Computed values

When Li₂B₄O₇ in No. 110 is calculated with PBE0, the volume is 9 Å³/atom. As measured, it has a volume of 8.85 Å³/atom (diffraction).

When CeB₆ in No. 221 is calculated with DFT (PBE), the lattice constant a is 4.118 Å. In the lab, it shows a = 4.141 Å (cubic hexaboride).

When chalcopyrite ZnSiP2 in I-42d is calculated with BLYP, the lattice constant a is 5.503 Å and the lattice constant c is 10.705 Å. Experimentally, ZnSiP2 (I-42d) has a = 5.4, c = 10.441 Å (chalcopyrite, 298 K).

When YNaTe₄O₁₀ in No. 133 is calculated with B3LYP, the calculated least direct gap is 4.82 eV.

When rhombohedral LaAlO3 in R-3c is calculated with rVV10, the volume is 11 Å³/atom. Experiment gives LaAlO3 (R-3c) a volume of 10.85 Å³/atom (diffraction).

When full-Heusler SnMnRh₂ is calculated with B3LYP, the lattice constant a is 6.349 Å. Measurements on it find a = 6.242 Å (diffraction).

We ran BEEF-vdW on defect chalcopyrite Ga₂HgS₄ and found that its lattice constant a is 5.688 Å and its lattice constant c is 10.433 Å. Experimentally, it has a = 5.496 Å (chalcopyrite type, XRD).

We ran HSE06 hybrid DFT on corundum-type Ta₂Mg₄O₉ in No. 165 (at the r2SCAN geometry) and found that its calculated least direct gap is 5.98 eV.